Crystal, Space group, Case, expt., Functional, Remark, Highest zone-center phonon [cm-1]
Gd6As2P3Te, C2/m, -, -, DFT (r2SCAN), without LO-TO splitting, 292
dicalcium nitride, R-3m, -, -, rev-vdW-DF2, without LO-TO splitting, 404
Ru3Ge, Pm-3m, -, -, SevenNet-l3i5 (machine-learned potential), without LO-TO splitting, 200
calcium carbide, I4/mmm, at 4 GPa, CaC2 (I4/mmm) at ambient pressure: highest zone-centre phonon = 1860 cm⁻¹ (powder), DFT-PBEsol, without LO-TO splitting, 1873
C18H4Br4N4S4, P-1, -, -, rVV10, without LO-TO splitting, 3102
CaTl2Se2O8, R-3m, -, -, HISS+SOC, without LO-TO splitting, 974
C10H14O4Pt, P-1, -, -, rVV10, without LO-TO splitting, 3113
CuAg7, P4/mmm, -, -, EAM (force field), without LO-TO splitting, 197
Sc6Ru3Pd2, Immm, -, -, hybrid DFT (HSE06), without LO-TO splitting, 291
C20H10N2, P-1, at 4 GPa, -, rVV10, doubtful: the cell isn't fully relaxed; without LO-TO splitting, 3186
C2H4N2S2, P21/c, -, -, r2SCAN+D3(BJ), without LO-TO splitting, 3239
Ir6PtNi, P4/nmm, -, -, SevenNet-0 (machine-learned potential), without LO-TO splitting, 186